Calculated properties

CuAu-ordered InGaP2 (P-4m2); DFT-LDA; volume per atom 22 A^3/atom
GeSiCSn (Pmn21), +2% uniaxial strain along [001]; DFT-LDA; volume per atom 18 A^3/atom
Mo₂Pt₃Pd (Pmm2), +1% biaxial strain in the (001) plane; PET-MAD-S 1.6 (machine-learned potential); volume per atom 15 A^3/atom
ordered Si₀.₁₂₅Ge₀.₈₇₅ (P-43m), +2% biaxial strain in the (110) plane; AM05; volume per atom 24 A^3/atom
AlBN2 (Pmc21), +3% uniaxial strain along [100]; r²SCAN; volume per atom 8 A^3/atom
YInN₂ (R-3m); PET-OMat-S (machine-learned potential); volume per atom 14 A^3/atom
BiAsO₄ (I-4); SevenNet-0 (machine-learned potential); volume per atom 25 A^3/atom [lab value: BiAsO4 (P21/c): volume = 13.35 Å³/atom (diffraction)]
ordered In₀.₄Ga₀.₂Al₀.₄As (Cm); PET-OMAD-S (machine-learned potential); volume per atom 25 A^3/atom
In2B2N3Sb (Amm2); PET-OMAD-S (machine-learned potential) (remark: doubtful: it relaxed to a cell whose proportions differ from the given one's by over 8%); volume per atom 24 A^3/atom
tetragonal PbTiO₃ (P4mm), +3.6% uniaxial strain along [001]; SevenNet-l3i5 (machine-learned potential); volume per atom 14 A^3/atom [lab value: unstrained PbTiO3 (P4mm): volume = 12.67 Å³/atom (158 K, diffraction)]
ScAlO₃ (R3c); DFT-LDA; volume per atom 9 A^3/atom [lab value: ScAlO3 (Pnma): volume = 9.30 Å³/atom (293 K, diffraction)]
ordered Al₁.₅Ga₀.₅O₃ (R3); GGA-PBEsol; volume per atom 9 A^3/atom
Ga₄Al₃PAs₆ (R3m), at 3 GPa; CHGNet 0.3.0 (machine-learned potential); volume per atom 22 A^3/atom
Au (Fm-3m); GGA-PBE; volume per atom 18 A^3/atom [lab value: volume = 16.96 Å³/atom (diffraction)]
TiVFe₂ (P4/mmm), +1.2% uniaxial strain along [001]; MACE-MPA-0 (machine-learned potential); volume per atom 12 A^3/atom
B2 CoAl (Pm-3m); r2SCAN+rVV10; volume per atom 11 A^3/atom
HfNiGeSi (Pm); PET-OMat-S (machine-learned potential); volume per atom 16 A^3/atom
Si₆C₅Ge (Cm), +0.8% uniaxial strain along [001]; GGA-PBEsol; volume per atom 12 A^3/atom
ordered ZrGa₁.₅Al₁.₅ (I-4m2); GGA-PBEsol; volume per atom 17 A^3/atom
MoGeSi (I4mm), -0.75% uniaxial strain along [001]; DFT-LDA; volume per atom 14 A^3/atom
RuPd2NiSi4 (Pm), +1.2% uniaxial strain along [100]; GGA-PBE; volume per atom 14 A^3/atom
NaAg3I4 (P-43m); vdW-DF-C09; volume per atom 36 A^3/atom
Ti₄CN₃ (Pmmm), -2% biaxial strain in the (010) plane; GFN1-xTB (tight binding); volume per atom 9 A^3/atom
ZrMoCN (P3m1); GGA-PBE; volume per atom 12 A^3/atom